DFT (LDA) predicts that rutile germanium dioxide (space group No. 136) has a calculated band gap of 1.5 eV. When it is measured, the band gap is 4.6 eV (rutile, single crystal, spectroscopic ellipsometry).
WC gives ilmenite-type magnesium titanate (-1% (0001) biaxial strain) a calculated band gap of 3.5 eV. In the lab, unstrained MgTiO3 (geikielite, R-3) shows a band gap of 3.7 eV.
DFT (LDA) predicts that Mg2ZnPAs (space group P3m1) has a calculated band gap of 0.7 eV.
optB86b-vdW predicts that Hf2CN (space group No. 47) has a calculated band gap of 0.0 eV.